- B2 MoTa, 1/1 superlattice: DFT (r2SCAN) density of states within about 0.4 eV of the Fermi level 0.664 states/eV per atom, Drude plasma energy (mean over directions) 8.036 eV, resistivity times mean free path, ρλ (mean over directions) 6.902 10⁻¹⁶ Ω m²
- AgIr [P4/mmm]: DFT-PBEsol density of states within about 0.4 eV of the Fermi level 1.320 states/eV per atom, spin polarisation near the Fermi level -4.82 %, largest spin moment on one atom 0.327 μB
- Al: DFT-PBE density of states within about 0.4 eV of the Fermi level 0.404 states/eV per atom
- ullmannite (NiSbS): DFT-PBEsol density of states within about 0.4 eV of the Fermi level 0.453 states/eV per atom, shear modulus (Hill average) 59.50 GPa, Young's modulus (Hill average) 152.2 GPa, elastic constant C11 212.2 GPa, elastic constant C12 66.04 GPa, elastic constant C44 51.85 GPa
- TaHfC2 [P4/mmm], 1/1 superlattice: DFT (r2SCAN) density of states within about 0.4 eV of the Fermi level 0.246 states/eV per atom, shear modulus (Hill average) 217.5 GPa, Young's modulus (Hill average) 522.2 GPa, Drude plasma energy (mean over directions) 6.712 eV, Drude plasma energy (in the basal plane) 6.562 eV, Drude plasma energy (along c) 7.003 eV [lab value: TaHfC2 (alloy, Fm-3m): Young's modulus = 559.3 GPa]
- Pt: DFT-PBE (remark: doubtful: the average over energy may be far from the value at the Fermi level itself, and can even change the other way) density of states within about 0.4 eV of the Fermi level 1.525 states/eV per atom
- Ga3Ru2Ni [P-3m1]: DFT (LDA) density of states within about 0.4 eV of the Fermi level 0.287 states/eV per atom
- rock salt ZrN: DFT (r2SCAN) density of states within about 0.4 eV of the Fermi level 0.320 states/eV per atom, Drude plasma energy (mean over directions) 8.905 eV, resistivity times mean free path, ρλ (mean over directions) 6.689 10⁻¹⁶ Ω m² [lab value: ZrN (Fm-3m): plasma energy = 8.08 eV (film, Drude-Lorentz fit to a published dielectric function)]
- CsCl-type TlY: DFT (LDA) density of states within about 0.4 eV of the Fermi level 0.662 states/eV per atom
- RhRu3 [Pm-3m]: SCAN density of states within about 0.4 eV of the Fermi level 0.936 states/eV per atom
- beta-AlLi [Fd-3m]: DFT (r2SCAN) density of states within about 0.4 eV of the Fermi level 0.144 states/eV per atom, Drude plasma energy (mean over directions) 2.515 eV, resistivity times mean free path, ρλ (mean over directions) 42.05 10⁻¹⁶ Ω m²
- MgHf2B6 [R-3m]: DFT-PBEsol density of states within about 0.4 eV of the Fermi level 0.227 states/eV per atom, shear modulus (Hill average) 212.2 GPa, Young's modulus (Hill average) 484.7 GPa, highest zone-centre vibration of the computed cell 822.5 cm⁻¹, energy of mixing from MgB2 and HfB2 in the P6/mmm structure 61.45 meV/atom, Poisson's ratio (Hill average) 0.142
- CaAg [P4/mmm]: DFT-PBEsol density of states within about 0.4 eV of the Fermi level 0.662 states/eV per atom, highest zone-centre vibration of the computed cell 191.9 cm⁻¹
- ZnY [R-3m]: optB88-vdW density of states within about 0.4 eV of the Fermi level 0.922 states/eV per atom
- Sn2SbAs [P4/mmm]: SCAN (remark: doubtful) density of states within about 0.4 eV of the Fermi level 0.396 states/eV per atom
- Cu3Au-type SnPt3: optB88-vdW density of states within about 0.4 eV of the Fermi level 0.329 states/eV per atom